DFT results

* lutetium orthotantalate (space group #36): hybrid DFT (HSE06) atomic volume 13.1 Å³/atom [experiment: LuTaO4 (P2/c): volume 11.92 Å³/atom (diffraction)]
* pyrite-type SiN<sub>2</sub>, +1% axial strain in the [111] direction: N12 atomic volume 7.1 Å³/atom
* Tl<sub>3</sub>TeCl (space group #12): rVV10 atomic volume 35.7 Å³/atom
* Sn2InN (space group R3m): MS-B86bl atomic volume 20.8 Å³/atom
* SiGe<sub>3</sub>O<sub>8</sub> (space group #12): PET-OMat-S (machine-learned potential) atomic volume 9.3 Å³/atom
* Nb<sub>3</sub>SnS<sub>8</sub> (space group #164): HSE06+D3(BJ) atomic volume 19.4 Å³/atom
* MgLa<sub>4</sub>Ga (space group #123): AM05 atomic volume 29.8 Å³/atom
* IrPtAl<sub>2</sub> (space group #67): DFT (r2SCAN) atomic volume 14.2 Å³/atom